TlMgZnBO3Br2 (space group No. 146) | SevenNet-l3i5 (machine-learned potential) (remark: without LO-TO splitting) | ω_max(Γ): 1208 cm-1
ScGaN2 (space group No. 10) | DFT-HSE06 (remark: doubtful: it includes the strain energy of another functional's geometry) | ΔEf: -1.04 eV/atom
Cd3HgTe4 (space group No. 160), at a pressure of 0.5 GPa | DFT-HSE06 | theoretical energy gap: 0.95 eV; vs experiment: Cd0.75Hg0.25Te (alloy, F-43m): optical gap 1.03 eV (film, electrodeposited, annealed at 300 C, optical absorption)
VNbMo6 (space group No. 38) | PET-OMAD-S (machine-learned potential) | ΔEf: -0.07 eV/atom
Mg3SSe2 (space group No. 71) | PET-OMAD-S (machine-learned potential) | volume per atom: 19.3 Å³/atom
Hf3ZrGe4Sb4 (space group No. 107), at a pressure of 4 GPa | AM05 | volume per atom: 19.8 Å³/atom
KLuIn2Br6 (space group R3) | HISS+SOC | theoretical minimum direct band gap: 4.620 eV
PbZn4SSe4 (space group No. 119) | DFT-HSE06 | volume per atom: 25.1 Å³/atom
AgCuGa (space group Cc) | DFT-r2SCAN | volume per atom: 14.7 Å³/atom
In2Ga3As2Sb3 (space group No. 160) | LC-ωPBE | theoretical energy gap: 3.98 eV
Cd6S5Se (space group No. 160) | DFT-r2SCAN (remark: without LO-TO splitting) | ω_max(Γ): 294 cm-1
SiGeS2Se2 (space group No. 1) | mBEEF | enthalpy of mixing ΔH_mix from the Cc end members GeSSe and SiSSe: -5.343 meV atom⁻¹
Li3WO3F3 (space group No. 146) | PET-OMat-S+D3(BJ) (machine-learned potential) | K0: 66 GPa
IrSi2 (space group P-62m) | DFT-PBEsol | mean density of states in a window of roughly ±0.2 eV centred on EF: 0.545 states/eV per atom
YMgAl (space group Imma) | SevenNet-0 (machine-learned potential) | volume per atom: 22.6 Å³/atom
SrZn2AgGa (space group No. 107) | DFT-PBEsol | mean density of states in a window of roughly ±0.2 eV centred on EF: 0.486 states/eV per atom | orientationally averaged unscreened plasma frequency: 5.468 eV | in-plane Drude plasma frequency: 5.448 eV | intraband plasma frequency ωp (E ∥ c): 5.508 eV | orientationally averaged ρλ figure of merit: 12.33 10⁻¹⁶ Ω m² | resistivity–mean free path product in the basal plane: 11.44 10⁻¹⁶ Ω m²
NbRh2Al (space group Fm-3m) | DFT-HSE06 | theoretical energy gap: 0.00 eV
LaZnInGa2 (space group No. 44) | DFT-PBEsol | ΔEf: -0.48 eV/atom
TiOsCoGa (space group No. 216), constrained to the TiFeCoGa lattice | DFT (LDA) | mean density of states in a window of roughly ±0.2 eV centred on EF: 0.194 states/eV per atom | ⟨vF⟩: 2.446 10⁵ m/s | highest spin moment of any atom: 0.000 μ_B
Nb2Os (space group No. 164) | DFT-r2SCAN | mean density of states in a window of roughly ±0.2 eV centred on EF: 0.391 states/eV per atom
PbCl2-type tin dichloride | TPSSh | theoretical minimum direct band gap: 4.132 eV; vs experiment: band gap 3.9 eV (300 K, diffuse reflectance)
In3Ga2P4Sb (space group No. 160), +0.8% (0001) biaxial strain | DFT-PBEsol | volume per atom: 25.2 Å³/atom
calcium pyrovanadate (space group No. 2) | DFT-r2SCAN | static dielectric constant ε0: 13.6
wurtzite aluminium antimonide (space group No. 186), +1.5% (0001) biaxial strain | DFT-PBEsol | elastic strain energy: 4.745 meV atom⁻¹ | avg. in-plane stress (+ = tension): 1.716 GPa
SnTaGe2 (space group No. 156) | mTASK | mean density of states in a window of roughly ±0.4 eV centred on EF: 0.369 states/eV per atom
CaSiO3 (space group Imma) | evGW0@r²SCAN | theoretical minimum direct band gap: 6.955 eV
Hg3Zn5S5Se3 (space group No. 156) | MN15-L | theoretical energy gap: 0.33 eV
Cd2ZnSeTe2 (space group No. 8) | DFT-PBEsol | electron effective mass: 0.06 m₀
Ag2HgBr2I2 (space group No. 1) | GW (G0W0 from r²SCAN) | theoretical minimum direct band gap: 2.768 eV
Zr3Nb3Ir2 (space group No. 155) | DFT-PBEsol | modulus of rigidity (Hill average): 63.52 GPa | Young's modulus (Voigt–Reuss–Hill average): 171.6 GPa | C11: 270.0 GPa | C12: 143.7 GPa | C13: 159.9 GPa | C33: 255.4 GPa
Ge2BiGaTe5 (space group Cm), on the lattice of Ge2BiSbTe5 | DFT-HSE06 | theoretical minimum direct band gap: 0.762 eV
GaB3As3Bi (space group P3m1) | DFT-PBEsol | volume per atom: 17.3 Å³/atom